Calculated properties

## SmLa (P4/mmm)
PBEsol results
volume per atom: 33 Å3/atom

## ordered MoSe0.5Te1.5 (P3m1), +1.5% isotropic strain within the (0001) plane
LDA results
volume per atom: 23 Å3/atom

## Fe2Ni (P-3m1), +0.75% isotropic strain within the (10-10) plane
MEAM (force field) results
volume per atom: 12 Å3/atom

## rhombohedral B4C (R-3m)
LDA results
volume per atom: 7 Å3/atom

## PbZn4S5 (R3m)
PET-OMAD-S+D3(BJ) (machine-learned potential) results
volume per atom: 21 Å3/atom

## alpha-cadmium sulfate
PBEsol results
volume per atom: 12 Å3/atom
experiment: volume 12.12 Å³/atom (diffraction)

## B2 ruthenium aluminide
PBE results
volume per atom: 14 Å3/atom
experiment: volume 13.39 Å³/atom (diffraction)

## rock-salt ScSb (Fm-3m)
LDA results
volume per atom: 24 Å3/atom
experiment: volume 25.14 Å³/atom (diffraction)

## CrFeZn2 (P4/mmm)
PET-OMat-S (machine-learned potential) results
remark: not the ground state
volume per atom: 13 Å3/atom

## CdMgSSe (P3m1), +1% [1-100] uniaxial strain
PBE results
volume per atom: 26 Å3/atom

## HfCo2 (Fd-3m), at a pressure of 6 GPa
PET-OMAD-S (machine-learned potential) results
volume per atom: 13 Å3/atom
experiment: HfCo2 (Fd-3m) at ambient pressure: volume 13.68 Å³/atom (diffraction)

## HfZr2TiO8 (Cm), -3.6% uniaxial strain along [100]
r2SCAN results
volume per atom: 13 Å3/atom

## cubic perovskite barium zirconate, P4mm before relaxation
rigid-ion Morse (force field) results
volume per atom: 15 Å3/atom
experiment: volume 14.73 Å³/atom (diffraction)

## NiAs-type CrTe (P63/mmc)
PBEsol results
volume per atom: 21 Å3/atom
experiment: volume 21.31 Å³/atom (diffraction)

## Ge2Bi2Se2Te3 (Cm)
PBEsol results
volume per atom: 29 Å3/atom

## Si8Ge3C3Sn2 (P3m1), +1% [0001] uniaxial strain
PBE results
volume per atom: 19 Å3/atom